{"formula": "HfMoS₄", "sg": "No. 8", "xc": "r²SCAN+D3(BJ)", "a-axis lattice constant [angstrom]": 5.793, "cell length b [angstrom]": 3.343, "length of lattice vector c [angstrom]": 12.35, "ρ [g/cm³]": 5.661, "nearest-neighbor distance averaged over all atoms [angstrom]": 2.474, "avg. distance from Hf to its 6 NNs [angstrom]": 2.504}
{"formula": "chalcopyrite MgSiAs₂", "case": "P replacing As, 1 of 16 replaced", "xc": "r2SCAN", "a-axis lattice constant [angstrom]": 5.902, "length of lattice vector c [angstrom]": 10.65, "average distance from the impurity site to the 4 nearest atoms [angstrom]": 2.415, "atomic volume change ΔΩ/Ω_0 [%]": -0.758}
{"formula": "K2PtCl6-type Rb₂TiCl₆", "xc": "PBEsol", "a-axis lattice constant [angstrom]": 9.869, "ρ [g/cm³]": 2.982, "nearest-neighbor distance averaged over all atoms [angstrom]": 2.595, "minimum atomic pair distance r_min [angstrom]": 2.339, "lab value": "a = 9.92 Å (K2PtCl6 type), density = 2.92 g/cm³ (298 K)"}
{"formula": "SiGe", "sg": "No. 166", "case": "P replacing Ge (next to 4 Ge), 1 of 16 replaced", "xc": "r2SCAN", "a-axis lattice constant [angstrom]": 3.925, "length of lattice vector c [angstrom]": 38.16, "average distance from the impurity site to the 4 nearest atoms [angstrom]": 2.409, "atomic volume change ΔΩ/Ω_0 [%]": -0.845}
{"formula": "W₂MoC₃", "sg": "No. 187", "xc": "r2SCAN", "a-axis lattice constant [angstrom]": 2.916, "length of lattice vector c [angstrom]": 8.502}
{"formula": "Pt3PdSi2", "sg": "C222", "case": "Au substituting for Pd, 1 in 4", "xc": "PBE", "a-axis lattice constant [angstrom]": 5.604, "cell length b [angstrom]": 6.084, "length of lattice vector c [angstrom]": 5.603, "average distance from the impurity site to the 10 nearest atoms [angstrom]": 2.756, "atomic volume change ΔΩ/Ω_0 [%]": 1.049}
{"formula": "TaMo₃S₆Te₂", "sg": "No. 187", "case": "Bi replacing Te, 1 of 6 replaced", "xc": "PBE+D3(BJ)", "a-axis lattice constant [angstrom]": 3.251, "length of lattice vector c [angstrom]": 25.11, "average distance from the impurity site to the 3 nearest atoms [angstrom]": 2.913, "atomic volume change ΔΩ/Ω_0 [%]": 0.065}
{"formula": "TiGeSi₂O₈", "sg": "No. 71", "case": "P replacing O (next to 2 Si and 1 Ti), 1 of 24 replaced", "xc": "r2SCAN", "a-axis lattice constant [angstrom]": 5.669, "cell length b [angstrom]": 6.127, "length of lattice vector c [angstrom]": 6.432, "average distance from the impurity site to the 3 nearest atoms [angstrom]": 2.161, "atomic volume change ΔΩ/Ω_0 [%]": 5.282}
{"formula": "zircon-type BNbO₄", "xc": "LDA", "a-axis lattice constant [angstrom]": 6.173, "length of lattice vector c [angstrom]": 5.449, "lab value": "a = 6.214, c = 5.476 Å (diffraction)"}
{"formula": "SnS₂", "sg": "No. 141", "xc": "r2SCAN", "a-axis lattice constant [angstrom]": 7.379, "length of lattice vector c [angstrom]": 10.43}
{"formula": "WSiC₂", "sg": "No. 156", "case": "N replacing C (next to 3 Si and 1 W), 1 of 18 replaced", "xc": "PBEsol", "a-axis lattice constant [angstrom]": 3.068, "length of lattice vector c [angstrom]": 5.628, "average distance from the impurity site to the 4 nearest atoms [angstrom]": 1.926, "atomic volume change ΔΩ/Ω_0 [%]": -0.702}
{"formula": "L12-ordered Cu₃Ag", "xc": "r2SCAN", "a-axis lattice constant [angstrom]": 3.730}
{"formula": "MgCuAl₂", "sg": "No. 63", "case": "Ni replacing Cu, Ni doping level: 12.5%", "xc": "PBE", "a-axis lattice constant [angstrom]": 3.988, "cell length b [angstrom]": 9.285, "length of lattice vector c [angstrom]": 7.143, "average distance from the impurity site to the 9 nearest atoms [angstrom]": 2.560, "atomic volume change ΔΩ/Ω_0 [%]": -0.599}
{"formula": "TaSi2", "sg": "P3112", "case": "Nb substituting for Ta, 1 in 9", "xc": "PBEsol", "a-axis lattice constant [angstrom]": 4.763, "length of lattice vector c [angstrom]": 6.562, "average distance from the impurity site to the 10 nearest atoms [angstrom]": 2.688, "atomic volume change ΔΩ/Ω_0 [%]": 0.043}
{"formula": "AlB2-type NbB2", "sg": "P6/mmm", "case": "C substituting for B, under +1.2% of biaxial strain in the (0001) plane, 12.5% C", "xc": "PBEsol", "a-axis lattice constant [angstrom]": 3.133, "length of lattice vector c [angstrom]": 3.273, "average distance from the impurity site to the 3 nearest atoms [angstrom]": 1.753, "atomic volume change ΔΩ/Ω_0 [%]": 0.548}
{"formula": "Li₃NbS₂Te₂", "sg": "No. 35", "xc": "PBEsol", "a-axis lattice constant [angstrom]": 8.216, "cell length b [angstrom]": 8.498, "length of lattice vector c [angstrom]": 5.895}
{"formula": "ScCoTe", "sg": "No. 215", "xc": "PBEsol", "a-axis lattice constant [angstrom]": 6.122}
{"formula": "ScTaN2", "sg": "P63/mmc", "case": "O substituting for N, 1 in 16", "xc": "r2SCAN", "a-axis lattice constant [angstrom]": 3.060, "length of lattice vector c [angstrom]": 10.66, "average distance from the impurity site to the 6 nearest atoms [angstrom]": 2.250, "atomic volume change ΔΩ/Ω_0 [%]": 0.140}
{"formula": "PdNiGeSi", "sg": "No. 31", "xc": "PBE", "a-axis lattice constant [angstrom]": 3.436, "cell length b [angstrom]": 5.590, "length of lattice vector c [angstrom]": 6.029, "ρ [g/cm³]": 7.623, "nearest-neighbor distance averaged over all atoms [angstrom]": 2.393, "minimum atomic pair distance r_min [angstrom]": 2.353}
{"formula": "RuCoGa2", "sg": "P4/mmm", "xc": "LDA", "a-axis lattice constant [angstrom]": 2.911, "length of lattice vector c [angstrom]": 5.762, "ρ [g/cm³]": 10.18, "nearest-neighbor distance averaged over all atoms [angstrom]": 2.496, "minimum atomic pair distance r_min [angstrom]": 2.480}
{"formula": "Ta₂Nb₂AsP₃", "sg": "No. 5", "case": "Ti replacing Ta (site 2 of 2), 1 of 8 replaced", "xc": "LDA", "a-axis lattice constant [angstrom]": 4.712, "cell length b [angstrom]": 11.31, "length of lattice vector c [angstrom]": 4.704, "average distance from the impurity site to the 6 nearest atoms [angstrom]": 2.506, "atomic volume change ΔΩ/Ω_0 [%]": -0.223}
{"formula": "C₅Si", "sg": "No. 156", "case": "Al replacing C (site 5 of 5), biaxially strained by +0.75% in the (0001) plane ({111} in cubic notation), substituted fraction 1/45", "xc": "PBEsol", "a-axis lattice constant [angstrom]": 2.735, "length of lattice vector c [angstrom]": 6.849, "average distance from the impurity site to the 3 nearest atoms [angstrom]": 1.878, "atomic volume change ΔΩ/Ω_0 [%]": 1.562}
{"formula": "CsCl-type ScAg", "xc": "PBEsol", "a-axis lattice constant [angstrom]": 3.381, "ρ [g/cm³]": 6.565, "nearest-neighbor distance averaged over all atoms [angstrom]": 2.928, "minimum atomic pair distance r_min [angstrom]": 2.928, "lab value": "a = 3.412 Å (CsCl type, 298 K)"}
{"formula": "In", "sg": "Im-3m", "xc": "PBE", "a-axis lattice constant [angstrom]": 3.810}
{"formula": "ScBi2AlO6", "sg": "R-3", "case": "Pb substituting for Bi, 1 in 8", "xc": "PBEsol", "a-axis lattice constant [angstrom]": 5.609, "length of lattice vector c [angstrom]": 13.26, "average distance from the impurity site to the 6 nearest atoms [angstrom]": 2.467, "atomic volume change ΔΩ/Ω_0 [%]": -0.255}
{"formula": "SnPtSe4", "sg": "P-3m1", "case": "P substituting for Se (next to 3 Pt), 1 in 16", "xc": "PBE+D3(BJ)", "a-axis lattice constant [angstrom]": 3.818, "length of lattice vector c [angstrom]": 10.48, "average distance from the impurity site to the 3 nearest atoms [angstrom]": 2.401, "atomic volume change ΔΩ/Ω_0 [%]": -2.117}
{"formula": "SiC", "sg": "No. 156", "xc": "PBE", "a-axis lattice constant [angstrom]": 3.099, "length of lattice vector c [angstrom]": 7.869, "ρ [g/cm³]": 3.052, "nearest-neighbor distance averaged over all atoms [angstrom]": 1.807, "minimum atomic pair distance r_min [angstrom]": 1.620, "lab value": "SiC (α, P63mc): density = 3220 kg/m³ (298 K)"}
{"formula": "Ta₃B₂Si", "sg": "No. 12", "xc": "LDA", "a-axis lattice constant [angstrom]": 5.624, "cell length b [angstrom]": 3.240, "length of lattice vector c [angstrom]": 8.716, "ρ [g/cm³]": 12.39, "nearest-neighbor distance averaged over all atoms [angstrom]": 2.301, "avg. distance from Si to its 6 NNs [angstrom]": 2.628}
{"formula": "HgMg₂Se₃", "sg": "No. 44", "xc": "PBEsol", "a-axis lattice constant [angstrom]": 4.271, "cell length b [angstrom]": 12.72, "length of lattice vector c [angstrom]": 5.972, "ρ [g/cm³]": 4.977, "nearest-neighbor distance averaged over all atoms [angstrom]": 2.584, "avg. distance from Mg to its 4 NNs [angstrom]": 2.570}
{"formula": "alpha-SnSe", "sg": "No. 62", "xc": "r²SCAN+rVV10", "a-axis lattice constant [angstrom]": 11.60, "cell length b [angstrom]": 4.131, "length of lattice vector c [angstrom]": 4.568, "ρ [g/cm³]": 5.997, "nearest-neighbor distance averaged over all atoms [angstrom]": 2.755, "average spacing between adjacent layers [angstrom]": 5.802, "lab value": "a = 11.48, b = 4.15, c = 4.43 Å (orthorhombic Pnma layered, ceramic, 300 K, Pnma setting, XRD, on the paper's own axes), density = 6.18 g/cm³ (orthorhombic)"}
{"formula": "Ba₃SiO₅", "sg": "No. 140", "xc": "PBEsol", "a-axis lattice constant [angstrom]": 7.276, "length of lattice vector c [angstrom]": 11.27, "ρ [g/cm³]": 5.792, "nearest-neighbor distance averaged over all atoms [angstrom]": 2.120, "avg. distance from Si to its 4 NNs [angstrom]": 1.651, "lab value": "a = 7.302, c = 11.218 Å (diffraction)"}
{"formula": "ZrSnSe₄", "sg": "No. 164", "case": "In replacing Zr, In doping level: 25%", "xc": "PBE+D3(BJ)", "a-axis lattice constant [angstrom]": 3.809, "length of lattice vector c [angstrom]": 11.89, "average distance from the impurity site to the 6 nearest atoms [angstrom]": 2.768, "atomic volume change ΔΩ/Ω_0 [%]": -0.487}